Computed values

Compound  Symmetry  System  measured  Theory  Remark  Result
Ti₂Pt₂SiGe  P4̄m2  uniaxial [100] strain of -3.6%, laterally clamped  -  PET-OMAD-S (machine-learned potential)  without LO-TO splitting  top zone-centre optical mode 358 cm⁻¹
Tl₂Ga₂SSe₃  P3m1  -  -  DFT-LDA  -  volume per atom 25.6 Å³ per atom
AlCl₃ (aluminum chloride)  -  sheet, in-plane εxx = εyy = +1%  -  GGA-PBEsol  -  CBM depth below vacuum 2.45 eV
Cd₂InGa₃O₈  R3̄m  biaxially strained by +1.2% in the (0001) plane  -  HSE06@PBE  -  calculated direct band gap 2.924 eV
Li₂ClBr  P3m1  biaxially strained by -1% in the (0001) plane  -  r²SCAN  -  volume per atom 22.4 Å³ per atom
AlGa₃O₆  R3  -  -  GFN1-xTB (tight binding)  -  volume per atom 10.3 Å³ per atom
PbSi₄C₅  P3m1  -  -  PET-OMat-S (machine-learned potential)  -  elastic modulus C44 102.6 GPa; Poisson's ratio νH in the Hill approximation 0.195; vL (polycrystal) 8.028 km/s; polycrystalline shear wave velocity 4.940 km/s; elastic Debye temperature θD 710.0 K
Cd2SeTe  R3m  -  -  HSE06@PBE  -  calculated band gap 0.91 eV
GaPb  R-3m  -  -  GGA-PBE  -  E_form 0.10 eV per atom
ReSSe  -  sheet  -  GGA-PBE  -  electronic density of states near the Fermi level (within about 0.2 eV) 0.864 states/eV per atom
MgZn3S4  Pm  -1.2% uniaxial strain along [010]  -  GGA-PBEsol  -  lattice parameter a 6.292 Å; unit-cell edge length b 3.787 Å; c-axis length 6.694 Å; crystallographic density Dx 3.630 g/cc; mean distance to the closest neighbouring atom 2.328 Å; distance from sulfur to the closest atom in its first coordination shell 2.300 Å
Ga₃AlAs₄  Amm2  -  -  GGA-PBE  -  volume per atom 23.9 Å³ per atom
LiGePO₅  Pnma  -  -  HSE03  -  calculated band gap 5.38 eV
Sb₂Te₃ (antimony telluride)  R3̄m  -  -  DFT-LDA  -  lowest zone-center optical phonon frequency (negative if imaginary) 54.69 cm⁻¹
CsYF₄  R3̄m  -  -  GGA-PBE  doubtful  orientationally averaged effective hole mass (harmonic average) 4.145 m_e
hexagonal Laves phase ScFe₂  -  ferromagnetic  -  WC  -  electronic density of states near the Fermi level (within about 0.4 eV) 0.973 states/eV per atom; spin polarization near the Fermi level 1.97 %; highest spin moment of any atom 1.428 μ_B
WTeO₆  P4cc  -  -  PW91  doubtful: it includes the strain energy of another functional's geometry  E_form -1.15 eV per atom
GaAl2BN4  Pmm2  -  -  PBE+D3(BJ)  -  volume per atom 11.7 Å³ per atom
alpha-yttrium dicarbide  -  -  volume 13.95 Å³/atom (diffraction)  rev-vdW-DF2  -  volume per atom 13.7 Å³ per atom
ZrHf₃O₈  C222  -  -  GGA-PBEsol  -  lattice parameter a 5.628 Å; unit-cell edge length b 10.51 Å; c-axis length 5.629 Å; crystallographic density Dx 7.527 g/cc; mean distance to the closest neighbouring atom 2.050 Å; distance from oxygen to the closest atom in its first coordination shell 2.046 Å
Sr₂ZrSnO₆  P4/mmm  -  -  TPSS  doubtful: it includes the strain energy of another functional's geometry  relative energy vs. the Amm2 polymorph -0.05 meV per atom
Cu (copper)  -  -  shear modulus 46 GPa (fcc), Young's modulus 120 GPa (fcc), C11 176 GPa (fcc), C12 122.5 GPa (fcc)  r²SCAN  -  electronic density of states near the Fermi level (within about 0.2 eV) 0.283 states/eV per atom; Fermi velocity averaged over the Fermi surface 11.51 10⁵ m/s; polycrystalline shear modulus in the Voigt-Reuss-Hill approximation 56.88 GPa; aggregate Young's modulus Y (VRH) 152.7 GPa; elastic modulus C11 199.5 GPa; elastic modulus C12 142.3 GPa
RbFeV₂O₇  P2/c  -  -  PBE+U  -  lattice parameter a 8.599 Å; unit-cell edge length b 4.992 Å; c-axis length 7.019 Å; lattice angle β of the conventional cell 101.0 degrees
PdNiGe₂  Pmn2₁  uniaxial [001] strain of +0.5%  -  GGA-PBE  -  volume per atom 15.3 Å³ per atom